Calculated properties

- LiAlSi2O6 (space group C2/c): HSE06+D3 bulk elastic modulus 153 GPa [measured: bulk modulus 123.5 GPa (spodumene, single crystal, 298 K, adiabatic)]
- α-Sr₃P₂O₈ (space group R3̄m): r2SCANh formation energy per atom -3.18 eV atom⁻¹ [measured: formation enthalpy -980 kcal/mol (298 K)]
- double perovskite WZnBa₂O₆: r2SCANh (remark: of the electrons alone, at long wavelengths) refractive index (RI) 2.09, refractive index anisotropy (Δn) 0.000
- 1T-HfTe2 (space group P-3m1): HSE06+D3 cell volume per atom 28.2 Å3/atom
- kagome Sn₂Fe₃ (space group R3̄m): BLYP lattice parameter a 5.444 Å, c lattice constant 20.309 Å [measured: a = 5.34, c = 19.8 Å]
- KAl₃S₂O₁₄H₆ (space group R3̄m): revPBE+D3 bulk elastic modulus 62 GPa
- YAu3 (space group Pmmn): RPBE lattice parameter a 5.092 Å, unit-cell parameter b 6.328 Å, c lattice constant 5.186 Å
- In₂Li₂GeS₆ (space group Cc): AM05 cell volume per atom 22.9 Å3/atom [measured: volume 22.29 Å³/atom (296 K, diffraction)]
- ZnSe, r2SCAN+rVV10 optimized structure: r2SCAN (remark: of the electrons alone, at long wavelengths) refractive index (RI) 2.53, refractive index anisotropy (Δn) 0.000 [measured: refractive index 2.4 (at 2500 nm)]
- cryolite (AlNa₃F₆): HSE06+D3 cell volume per atom 11.3 Å3/atom [measured: volume 11.72 Å³/atom (diffraction)]
- D022 Al₃Ta: r2SCAN-L formation energy per atom -0.35 eV atom⁻¹ [measured: formation enthalpy -26.1 kcal/mol, or -0.283 eV/atom (298 K)]
- spinel Cr₂CdS₄, geometry: r2SCAN: PBE0 calculated Eg 2.67 eV [measured: optical gap 1.6 eV (spinel, 300 K, approximate)]
- NaCl-type SrS: r2SCAN+D4 formation energy per atom -2.48 eV atom⁻¹ [measured: formation enthalpy -472.4 kJ/mol, or -2.448 eV/atom (298 K)]
- cubic MnKF₃: HSE06 calculated Eg 5.11 eV
- ZrSiS (space group P4/nmm): OFR2 cell volume per atom 16.9 Å3/atom [measured: volume 16.86 Å³/atom (diffraction)]
- BiAgP₂S₆ (space group P1̄): r2SCAN+D4 calculated smallest valence-to-conduction band separation at the same k-point 1.60 eV [measured: band gap 1.7 eV (powder, 295 K, diffuse reflectance)]
- VKO₃ (space group Pbcm): BLYP optical permittivity ε_opt 3.08
- In₃AgK₂Se₆ (space group C2/c): BEEF-vdW calculated smallest valence-to-conduction band separation at the same k-point 1.08 eV
- α-Sn₂Hg₃K₂S₈: HSEsol formation energy per atom -0.62 eV atom⁻¹
- cementite (Fe3C) (space group Pnma): revPBE Fe spin moment 1.93 μB
- scheelite-type NaIO₄: PBE0 formation energy per atom -0.55 eV atom⁻¹ [measured: formation enthalpy -429.3 kJ/mol, or -0.7416 eV/atom (298.15 K)]
- PtLa (space group Cmcm): PBE+D3 cell volume per atom 24.6 Å3/atom
- khatyrkite (Al₂Cu): HSE06 lattice parameter a 6.090 Å, c lattice constant 4.764 Å [measured: a = 6.067, c = 4.877 Å (theta, tetragonal, diffraction)]
- ZnTmCsTe₃ (space group Cmcm): BLYP formation energy per atom -1.16 eV atom⁻¹